First-principles data

When intermetallic MgCu$_2$ in Fd$\bar{3}$m (pressurized to 10 GPa) is calculated with SevenNet-l3i5 (machine-learned potential) (remark: without LO-TO splitting), the highest Γ-point phonon frequency is 371 cm⁻¹. When WMo₂ReS₈ in P6̄m2 (+2.4% biaxial (0001) strain at constant perpendicular cell length) is calculated with PBE+D3(BJ), the calculated band gap is 0.00 eV. When WZ GaAs (-2.25% strain along [11$\bar{2}$0], no Poisson relaxation) is calculated with PET-MAD-S 1.6 (machine-learned potential), the lowest Γ-point phonon frequency excluding acoustic modes (imaginary reported as negative) is 64.00 cm⁻¹. We ran DFT (PBEsol) on SrHfCu10 in P6/mmm (-1.5% biaxial strain in the (10-10) plane) and found that its length of lattice vector c is 7.937 Å, its volumetric mass density is 8.953 g/cc, its mean NN distance is 2.489 Å, its minimum first-shell distance around Hf is 2.823 Å and its largest Hf–ligand distance in the first coordination shell is 3.156 Å. When rock salt ScSb is calculated with RPBE, the mean atomic volume is 26.3 A^3/atom. In the lab, it shows a volume of 24.87 Å³/atom (diffraction). We ran rev-vdW-DF2 on GeNb$_3$C$_3$Sn in P3m1 (remark: doubtful: it includes the strain energy of another functional's geometry) and found that its E$_f$ is 0.18 eV per atom. When ordered Sn$_{0.1}$Si$_{0.4}$Ge$_{0.5}$ in I$\bar{4}$ (uniaxial strain ∥ [001]: +0.5%) is calculated with HSE06@PBE, the calculated band gap is 1.03 eV. We ran DFT (PBEsol) on NbC (niobium carbide) in P6$_3$/mmc (remark: doubtful) and found that its mean magnitude of the group velocity on the Fermi surface is 4.334 10⁵ m/s. When HfSi$_3$O$_8$ in R3m is calculated with r2SCAN meta-GGA, the calculated smallest direct gap is 5.046 eV. We ran DFT (PBEsol) on NbV2In in Ama2 (+0.75% biaxial strain in the (001) plane) and found that its electronic DOS in a window of about ±0.2 eV centered on the Fermi energy is 1.366 states/eV per atom. When Ti2Ru4RhAl3 in P4mm (-0.75% biaxial strain in the (110) plane) is calculated with DFT (PBEsol), the electronic DOS in a window of about ±0.2 eV centered on the Fermi energy is 0.473 states/eV per atom, the strain energy is 2.248 meV per atom and the mean in-plane stress (negative in compression) is -3.314 GPa. We ran DFT (PBE) on Co in Fm-3m and found that its magnetic moment is 1.66 Bohr magnetons per atom. Experimentally, it has a saturation moment per atom of 1.7 μB (close-packed cubic). We ran DFT (PBE) on Li$_2$CuW$_2$O$_8$ (lithium copper tungsten oxide) in P$\bar{1}$ (uniaxial strain ∥ [100]: +3%) and found that its magnetic moment is 0.08 Bohr magnetons per atom. We ran DFT (PBE) on a nanosheet of InSbSeTe$_2$ (keeping the BiSbSeTe$_2$ lattice) and found that its mean NN distance is 2.967 Å, its vertical distance between the top and bottom atoms is 6.747 Å and its mean bond length between the In site and its 6 nearest neighbours is 2.970 Å. When Cd3NiCr8O16 in Cm is calculated with PBE+U, the magnetic moment is 0.07 Bohr magnetons per atom. We ran DFT-LDA on intermetallic Sr$_2$In$_2$AlPb in P3m1 and found that its electronic DOS in a window of about ±0.2 eV centered on the Fermi energy is 0.460 states/eV per atom.